Computed values

Compound & Space group & Theory & Remark & Result & measured \\
\hline
Ga4Mn3 & C2/m, monoclinic & r2SCAN meta-GGA & the magnetic order is undecided & site magnetic moment (max.) 3.47 μ_B; spontaneous magnetization 0.00 T; absolute value of the spin polarization at EF 0.00 % & - \\
CeRh3B & Pm-3m & r2SCAN+rVV10 & the magnetic order is undecided & site magnetic moment (max.) 0.27 μ_B; spontaneous magnetization 0.03 T; absolute value of the spin polarization at EF 88 %; FM stabilisation energy against the most favourable competing order 2 meV per magnetic atom & - \\
BiB31N32 & Imm2 & HSE06+D3 & the magnetic order is undecided & site magnetic moment (max.) 0.18 μ_B; spontaneous magnetization 0.04 T & - \\
Fe9ZrHf2 & R-3m, rhombohedral & r2SCAN meta-GGA & - & site magnetic moment (max.) 2.62 μ_B; spontaneous magnetization 1.25 T; absolute value of the spin polarization at EF 13 %; FM stabilisation energy against the most favourable competing order 123 meV per magnetic atom & - \\
Sc8TcSi7O28 & Cm & r2SCAN0 & the magnetic order is undecided & site magnetic moment (max.) 0.51 μ_B; spontaneous magnetization 0.02 T & - \\
CoGdSi & P4/nmm, tetragonal & r2SCAN meta-GGA & - & site magnetic moment (max.) 7.21 μ_B; spontaneous magnetization 0.00 T; absolute value of the spin polarization at EF 0.00 %; FM stabilisation energy against the most favourable competing order -14 meV per magnetic atom & - \\
AlGa2Co & Cmcm, orthorhombic & r2SCAN meta-GGA & - & site magnetic moment (max.) 0.65 μ_B; spontaneous magnetization 0.00 T; absolute value of the spin polarization at EF 0.00 %; FM stabilisation energy against the most favourable competing order -9 meV per magnetic atom & - \\
SnCo & P63/mmc, hexagonal & r2SCAN meta-GGA & the magnetic order is undecided & site magnetic moment (max.) 1.35 μ_B; spontaneous magnetization 0.00 T; absolute value of the spin polarization at EF 0.00 %; FM stabilisation energy against the most favourable competing order -3 meV per magnetic atom & - \\
ZrFeSb & F-43m & r2SCAN meta-GGA & - & site magnetic moment (max.) 1.66 μ_B; spontaneous magnetization 0.20 T; absolute value of the spin polarization at EF 99 %; FM stabilisation energy against the most favourable competing order 12 meV per magnetic atom & - \\
WNiO4 & Cmmm, orthorhombic & r2SCAN meta-GGA & - & site magnetic moment (max.) 1.57 μ_B; spontaneous magnetization 0.00 T; FM stabilisation energy against the most favourable competing order -43.1 meV per magnetic atom & WNiO4 (P2/c): ordered moment = 2.25 μB (single crystal, for Ni, single-crystal neutron diffraction) \\
NiV6Ge & Pm-3, cubic & r2SCAN meta-GGA & - & site magnetic moment (max.) 0.41 μ_B; spontaneous magnetization 0.35 T; absolute value of the spin polarization at EF 24 %; FM stabilisation energy against the most favourable competing order 9 meV per magnetic atom & - \\
D03 GaFe3 & Fm-3m, cubic & r2SCAN meta-GGA & - & site magnetic moment (max.) 2.71 μ_B; spontaneous magnetization 1.84 T; absolute value of the spin polarization at EF 72 %; FM stabilisation energy against the most favourable competing order 112 meV per magnetic atom & ordered moment = 1.5 μB (for Fe, 298 K, site A) \\
FeHo3B7 & Cmcm, orthorhombic & r2SCAN meta-GGA & 4f moments left out; the magnetic order is undecided & site magnetic moment (max.) 0.34 μ_B; spontaneous magnetization 0.05 T; absolute value of the spin polarization at EF 8 %; FM stabilisation energy against the most favourable competing order 1 meV per magnetic atom & - \\
VSc16Pt15O56 & R-3m, rhombohedral & r2SCAN meta-GGA & the magnetic order is undecided & site magnetic moment (max.) 0.77 μ_B; spontaneous magnetization 0.01 T & - \\
CuNi4U & F-43m, cubic & r2SCAN meta-GGA & - & site magnetic moment (max.) 1.43 μ_B; spontaneous magnetization 0.12 T; absolute value of the spin polarization at EF 62 % & - \\
FeMnB & C2/m, monoclinic & r2SCAN meta-GGA & - & site magnetic moment (max.) 2.55 μ_B; spontaneous magnetization 0.00 T; absolute value of the spin polarization at EF 0.00 %; FM stabilisation energy against the most favourable competing order -5 meV per magnetic atom & - \\
Hf7WP16O56 & P1, triclinic & r2SCAN meta-GGA & the magnetic order is undecided & site magnetic moment (max.) 0.91 μ_B; spontaneous magnetization 0.02 T; FM stabilisation energy against the most favourable competing order 0.0 meV per magnetic atom & - \\
ordered Ba0.25Ca0.75NiS2O8 & C2, monoclinic & r2SCAN+U & - & site magnetic moment (max.) 1.74 μ_B; spontaneous magnetization 0.00 T; FM stabilisation energy against the most favourable competing order -2 meV per magnetic atom & - \\
Al3Co2 & P-3m1, trigonal & r2SCAN meta-GGA & the magnetic order is undecided & site magnetic moment (max.) 0.54 μ_B; spontaneous magnetization 0.18 T; absolute value of the spin polarization at EF 35 %; FM stabilisation energy against the most favourable competing order 3 meV per magnetic atom & - \\
Ni2CuO4 & I41/amd, tetragonal & HSE06 hybrid DFT & - & site magnetic moment (max.) 0.88 μ_B; spontaneous magnetization 0.17 T & - \\
Cu16Cd7NiO32 & I-4 & r2SCAN+U & the magnetic order is undecided & site magnetic moment (max.) 1.76 μ_B; spontaneous magnetization 0.04 T; FM stabilisation energy against the most favourable competing order 0.0 meV per magnetic atom & - \\
W2Y5O12 & C2/m, monoclinic & r2SCAN+U+rVV10 & the magnetic order is undecided & site magnetic moment (max.) 0.18 μ_B; spontaneous magnetization 0.05 T; FM stabilisation energy against the most favourable competing order 0.0 meV per magnetic atom & - \\
FeBi16Ge16Te47 & P1, triclinic & r2SCAN+rVV10 & the magnetic order is undecided & site magnetic moment (max.) 3.34 μ_B; spontaneous magnetization 0.02 T; FM stabilisation energy against the most favourable competing order -1 meV per magnetic atom & - \\
Al3Fe2 & I4/mmm, tetragonal & r2SCAN meta-GGA & - & site magnetic moment (max.) 1.23 μ_B; spontaneous magnetization 0.00 T; absolute value of the spin polarization at EF 0.00 %; FM stabilisation energy against the most favourable competing order -38 meV per magnetic atom & - \\